DFT results

| Formula | Space group | System | Functional | Remark | Result | observed |
|---|---|---|---|---|---|---|
| NiCuMg | No. 156 | - | SevenNet-0 (machine-learned potential) | - | single-crystal elastic constant C44 46.46 GPa; Poisson's ratio (Hill) 0.353; polycrystalline longitudinal sound velocity 5.057 km s⁻¹; S-wave velocity of the polycrystalline material 2.410 km s⁻¹; Debye temperature Θ$_D$ from the average sound velocity 337.3 K | - |
| wurtzite InN | P63mc | - | SevenNet-l3i5 (machine-learned potential) | without LO-TO splitting | highest optical phonon frequency at Γ 554 cm-1 | InN (F-43m): highest zone-centre phonon 457 cm⁻¹ (film, Raman scattering) |
| GeZrO$_4$ | No. 65 | - | LDA | - | reciprocal of the direction-averaged inverse hole effective mass 1.655 m_e; G$_{Hill}$ 114.5 GPa; VRH-averaged elastic modulus E 296.1 GPa; Poisson's ratio (Hill) 0.293; polycrystalline longitudinal sound velocity 8.196 km s⁻¹ | - |
| VSnS$_2$Se$_2$ | No. 156 | (0001)-plane biaxial strain: +2.25%, cell clamped out of plane | LDA | - | net spin moment 0.17 μB per atom | - |
| InGaO$_3$ | No. 148 | - | PBE0 | - | calculated direct band gap 3.920 eV | InGaO3 (β-Ga2O3 type, C2/m): band gap 3.3 eV (approximate) |
| Cs$_2$NaCl$_3$ | No. 164 | - | GGA-PBEsol | - | E$_{form}$ -1.90 eV/atom | - |
| TaMoSe$_3$Te | No. 156 | uniaxially strained by -0.5% along [1-100] | r2SCAN+rVV10 | - | electronic density of states near the Fermi level (within about 0.2 eV) 0.523 states/eV per atom | - |
| KBiO$_2$ | No. 166 | - | MACE-MPA-0 (machine-learned potential) | - | volume 18.2 A^3/atom | KBiO2 (C2/c): volume 18.92 Å³/atom (diffraction) |
| MnFePtPd | No. 47 | fixed MnFePtNi cell | GGA-PBEsol | - | electronic density of states near the Fermi level (within about 0.2 eV) 1.094 states/eV per atom; spin polarisation in the vicinity of the Fermi level -26.07 %; largest atomic spin magnetic moment 3.376 Bohr magnetons | - |
| Pb$_2$AsTaO$_6$ | No. 38 | - | GGA-PBEsol | - | volume 14.6 A^3/atom | - |
| Sr$_2$TiMnO$_6$ | No. 123 | - | LDA | not the ground state; doubtful | electronic density of states near the Fermi level (within about 0.2 eV) 0.115 states/eV per atom; spin polarisation in the vicinity of the Fermi level 87.73 % | - |
| HfMo2N3 | P-3m1 | - | GGA-PBEsol | - | calculated electronic band gap 0.00 eV | - |
| ferroelectric LiNbO$_3$ | No. 161 | - | GW (G0W0@PBE) | - | calculated electronic band gap 5.01 eV | band gap 4.0 eV (trigonal) |
| CdHgS2 | P-4m2 | -2.25% biaxial strain in the (001) plane | Stillinger-Weber (force field) | - | ΔE vs. the undeformed cell 8.280 meV/atom; mean biaxial stress (tension positive) -2.405 GPa | - |
| rutile SnO$_2$ | - | - | r²SCAN | - | calculated electronic band gap 1.58 eV | band gap 3.6 eV (n-type) |
| tetragonal SrWO$_4$ | - | biaxially strained by -4.5% in the (001) plane | HSE06@PBE | - | calculated electronic band gap 6.37 eV | - |
| Pb2SSe | R-3m | - | GGA-PBEsol | - | volume 27.0 A^3/atom | - |
| Fe$_3$Sn | No. 194 | ISPIN = 1 | GGA-PBEsol | - | c-axis length 4.113 Å; density ρ 9.661 g/cm³ | Fe3Sn (P63/mmc): a = 5.462, c = 4.354 Å (powder X-ray diffraction) |
| cubic PbTiO$_3$ | No. 221 | fixed BaTiO$_3$ cell | PW91 | - | Poisson's ratio (Hill) 0.267; polycrystalline longitudinal sound velocity 5.681 km s⁻¹; S-wave velocity of the polycrystalline material 3.205 km s⁻¹; Debye temperature Θ$_D$ from the average sound velocity 451.1 K | unstrained PbTiO3 (perovskite, P4mm): Poisson's ratio 0.2 (ceramic, approximate); unstrained PbTiO3 (P4mm): Debye temperature 337 K (polycrystal, calorimetric, specific heat) |
| TiSSe | No. 164 | fixed HfSSe cell | rev-vdW-DF2 | - | electronic density of states near the Fermi level (within about 0.2 eV) 0.321 states/eV per atom; G$_{Hill}$ 16.40 GPa; VRH-averaged elastic modulus E 35.44 GPa; single-crystal elastic constant C11 79.16 GPa; single-crystal elastic constant C12 6.86 GPa; single-crystal elastic constant C13 -0.50 GPa | - |
| SnGeSi$_4$ | No. 21 | - | GGA-PBEsol | - | density ρ 3.723 g/cm³; mean NN distance 2.417 Å; lattice constant a 5.648 Å; unit-cell parameter b 16.95 Å; c-axis length 5.659 Å | - |
| InGa$_3$O$_6$ | No. 146 | (0001)-plane biaxial strain: +3%, cell clamped out of plane | LDA | - | mean NN distance 1.981 Å; distance from indium to the closest atom in its first coordination shell 2.118 Å; largest In–ligand distance in the first coordination shell 2.277 Å | - |
| B2 ScAl | Pm-3m | +1.5% biaxial strain in the (111) plane | GGA-PBE | - | volume 20.1 A^3/atom | - |
| CdI2-type MgI$_2$ | - | - | LDA | - | reciprocal of the direction-averaged inverse hole effective mass 0.646 m_e | - |
| cubic K$_3$Sb | No. 225 | pressure: 4 GPa | LDA | - | lattice constant a 7.755 Å; density ρ 3.405 g/cm³; mean NN distance 3.358 Å; distance from antimony to the closest atom in its first coordination shell 3.358 Å; largest Sb–ligand distance in the first coordination shell 3.358 Å; change in cell volume -15.12 % | K3Sb (Fm-3m) at ambient pressure: a = 8.493 Å (powder); K3Sb (cubic, Fm-3m) at ambient pressure: density 2.59 g/cm³ (X-ray density) |
| ilmenite-type MgSnO3 | R-3 | - | LDA | - | E$_{form}$ -2.49 eV/atom | - |
| SrCaHf$_2$O$_6$ | No. 225 | - | MACE-MPA-0 (machine-learned potential) | without LO-TO splitting | highest optical phonon frequency at Γ 853 cm-1 | - |
| GaAl3S6 | R3 | - | HSE06+D3(BJ) | - | calculated direct band gap 3.109 eV | - |
| AlRhCu$_2$ | No. 123 | - | SevenNet-l3i5 (machine-learned potential) | - | E$_{form}$ -0.42 eV/atom | - |
| Ti$_3$HfCN$_3$ | No. 160 | biaxially strained by -1% in the (0001) plane | GFN1-xTB (tight binding) | - | volume 9.7 A^3/atom | - |
| Al2AsSb | P-4m2 | - | r²SCAN | - | effective mass of electrons 0.19 m_e | - |
| Fe$_3$Co$_2$Pt | No. 123 | - | GGA-PBE | - | net spin moment 2.03 μB per atom | - |